Crystal & Symmetry & System & Theory & Remark & Result & experimental value \\
\hline
IrGa2 & P-62m & Sn substituting for Ga (12-fold site), 1 in 18 & HSE06 & - & D(E) averaged from about 0.4 eV below to about 0.4 eV above E$_{F}$ 0.222 states/eV per atom & - \\
NaScGe2O6 & C2/c & - & HSE06 & - & minimum distance between any two atoms 1.717 Å & - \\
(001)-oriented anticotunnite Li$_{2}$O surface & - & 14.6-Å-thick slab & HSE12s & - & electron affinity (EA) 0.89 eV & - \\
ordered SnS$_{0.4}$Se$_{1.6}$ & C2/m & sheet, 1 layer thick & BEEF-vdW & - & E$_{vac}$ − E$_{VBM}$ 6.33 eV & - \\
(100)-oriented V$_{7}$Ru surface & I4/mmm & 4.2-Å-thick slab & HSE06 & - & workfunction 4.70 eV & - \\
(001)-oriented MnB surface & Cmcm & 4.4-Å-thick slab & r2SCAN+rVV10 & - & D(E) averaged from about 0.2 eV below to about 0.2 eV above E$_{F}$ 0.472 states/eV per atom; spin polarization ratio near the Fermi energy -19.63 %; maximum spin magnetic moment on a single atom 3.100 Bohr magnetons & - \\
Li$_{4}$Y$_{3}$LuPt$_{4}$Ge$_{4}$ & P$\bar{4}$3m & - & vdW-DF2 & doubtful: it includes the strain energy of another functional's geometry & enthalpy of mixing ΔH$_{mix}$ from the F$\bar{4}$3m end members LiLuPtGe and LiYPtGe 0.010 meV atom⁻¹ & - \\
ScZrFeSiGe & Cm & - & HSE06 & - & cell volume per atom 16.2 Å^3/atom & - \\
Mg$_{4}$Cu$_{2}$AuGe & C2/m & - & PBEsol & - & cell volume per atom 16.4 Å^3/atom & - \\
ScRhGa$_{5}$ & P4/mmm & Pd on the Rh site (PdRh), 1-in-4 replacement & HSE03 & - & D(E) averaged from about 0.4 eV below to about 0.4 eV above E$_{F}$ 0.256 states/eV per atom & - \\
(11$\bar{2}$0)-oriented SrZn$_{2}$P$_{2}$ surface & P$\bar{3}$m1 & 6.1-Å-thick slab & PBEsol & - & E$_{vac}$ − E$_{VBM}$ 3.92 eV & SrZn2P2 (P-3m1): ionisation energy = 5 eV (powder, photoelectron yield spectroscopy) \\
(001)-oriented ZrAu surface & P4/nmm & 12.6-Å-thick slab & SevenNet-0 (machine-learned potential) & - & specific surface energy 1.82 J m-2 & - \\
PtPd2Ni9 & P4/mmm & Zn substituting for Pt, 1 in 4 & PET-OMat-S (machine-learned potential) & - & substitution energy -0.20 eV & - \\
Ba$_{2}$LaAg$_{6}$ & P6/mmm & - & AM05 & doubtful: it includes the strain energy of another functional's geometry & ΔH$_{f}$ -0.19 eV atom⁻¹ & - \\
ordered Mg$_{0.5}$Cd$_{0.5}$I$_{2}$ & R$\bar{3}$m & In on the Cd site (InCd), 1-in-4 replacement & PBEsol+D3 & doubtful: the moment doesn't fit the electron count, so bands are partly filled on this k-mesh & total magnetization of the cell 0.556 Bohr magnetons; maximum spin magnetic moment on a single atom 0.182 Bohr magnetons & - \\
WPt$_{6}$In & P4/mmm & Sn on the In site (SnIn), 1-in-4 replacement & r2SCAN+SOC & doubtful: it includes the strain energy of another functional's geometry & substitution energy 0.72 eV & - \\